Calculated properties

DFT-LDA run on HfZrS3Se, freestanding sheet finished: ionization potential = 6.08 eV
GGA-PBEsol run on GeSi3O8 (C2), neutral Si vacancy (site 1 of 2), 24-atom cell finished: net magnetic moment of the simulation cell (spin only) = 4 μB, maximum local spin moment = 0.797 μB
GFN1-xTB (tight binding) run on SnGe2Si5 (Amm2) finished: cell volume per atom = 23.6 Å³ per atom
revPBE run on MoP2 (Cmc21), (010) surface, 16.7 Å thin film finished: theoretical energy band gap = 0.00 eV [experiment: bulk MoP2 (orthorhombic Cmc21): band gap 0 eV (metallic, no gap)]
PET-OMat-S (machine-learned potential) run on GaAlNAs (P3m1) finished: cell volume per atom = 17.0 Å³ per atom
HSE run on wurtzite ZnTe (P63mc), (11-20) surface, 10.9 Å film finished: ionization potential = 5.83 eV [experiment: ZnTe (F-43m): ionisation energy 5.79 eV]
GGA-PBEsol run on ZrCuSi2 (P4/nmm), (100) surface, 3.7 Å film finished: WF = 4.69 eV
GGA-PBE run on ordered Mg0.5Zn0.5F2 (Cmmm), gallium substitutional on zinc, -2% biaxial strain in the (001) plane ({001} in the parent tetragonal cell), 1/4 doping finished: cell parameter a = 6.568 angstrom, cell length b = 6.591 angstrom, c = 3.235 angstrom, avg. dopant–NN distance (6 neighbors) = 2.107 angstrom, change in cell volume per atom = 1.460 %
GGA-PBE run on Fe3CoPtNi (Amm2), (010) surface, 5.6 Å thin film finished: avg. NN distance rNN = 2.502 angstrom, extent of the slab's atomic coordinates along the surface normal = 3.800 angstrom, shortest interatomic distance = 2.441 angstrom
MS2 run on In2PAs (R-3m), (11-20) surface, 5.9 Å film finished: electronic DOS in a window of about ±0.2 eV centered on the Fermi energy = 0.703 states/eV per atom
HSEsol run on GeBi2S2Te2 (R3m), sheet, 2 layers (remark: doubtful) finished: theoretical energy band gap = 0.54 eV
SevenNet-l3i5 (machine-learned potential) run on MoTaTe4 (P-6m2), neutral Te vacancy (next to 3 Mo), 24-atom cell, from the pure elements (remark: doubtful: it includes the strain energy of another functional's geometry) finished: formation energy E_f = 2.14 eV
SevenNet-0 (machine-learned potential) run on TaNb2CN2 (P3m1), zirconium substitutional on niobium (next to 3 C and 3 N), site fraction 1/8 finished: substitution energy E_sub = -0.55 eV
PET-MAD-S 1.6 (machine-learned potential) run on Ti8C2SeS (C222) finished: G_VRH = 51.66 GPa, Young's modulus (Voigt–Reuss–Hill average) = 135.3 GPa, highest Γ-point phonon frequency of the simulation cell = 687.2 cm⁻¹, enthalpy of mixing ΔH_mix from the I-4m2 end members Ti4CS and Ti4CSe = -2.526 meV per atom, ν_VRH = 0.310, polycrystalline longitudinal elastic wave velocity vl = 6.425 km s⁻¹
GGA-PBEsol run on Ca2ScVO6 (I4/m) finished: density ρ = 3.984 g/cc, avg. NN distance rNN = 1.996 angstrom, cell parameter a = 5.380 angstrom, c = 7.837 angstrom, Ca–neighbour distance averaged over the 12 closest atoms = 2.734 angstrom
HSE run on α-quartz GeO2 (P3121) finished: theoretical energy band gap = 5.10 eV [experiment: band gap 6.6 eV (hexagonal, quartz type)]
DFT-LDA run on SrPbCl4, (11-20)-oriented film, around 8 Å thick, {110} surface in the parent cubic setting, substitutional Ge on the outermost Pb sites finished: electron affinity (EA) = 3.42 eV
PBE+D3(BJ) run on GaAl4Sb5 (R3m), (11-20) surface, 4.3 Å film finished: electron affinity (EA) = 3.68 eV
r²SCAN run on LiPdGa2 (Fm-3m), neutral Pd-on-Ga antisite, 32-atom cell, from the pure elements (remark: doubtful: it includes the strain energy of another functional's geometry) finished: formation energy E_f = -0.25 eV
GGA-PBE run on TiSnSiO6 (P1) (remark: doubtful: it includes the strain energy of another functional's geometry) finished: enthalpy of mixing ΔH_mix from the C2 end members TiSi2O6 and TiSn2O6 = 59.03 meV per atom
PBE+D3(BJ) run on rock-salt KCl (Fm-3m), (001) surface, 12.5 Å film finished: electron affinity (EA) = 1.17 eV [experiment: KCl (Fm-3m): electron affinity 0.4 eV]
vdW-DF-cx run on LuNaSSe (I41md) finished: theoretical min. direct gap = 1.835 eV
PET-OMat-S (machine-learned potential) run on TiVSi4 (Amm2) finished: G_VRH = 83.39 GPa, Young's modulus (Voigt–Reuss–Hill average) = 209.2 GPa
PET-OMAD-S (machine-learned potential) run on Sn3Si2CGe4 (Imm2), (100) surface, 4.0 Å thin film finished: specific surface energy = 0.65 J/m2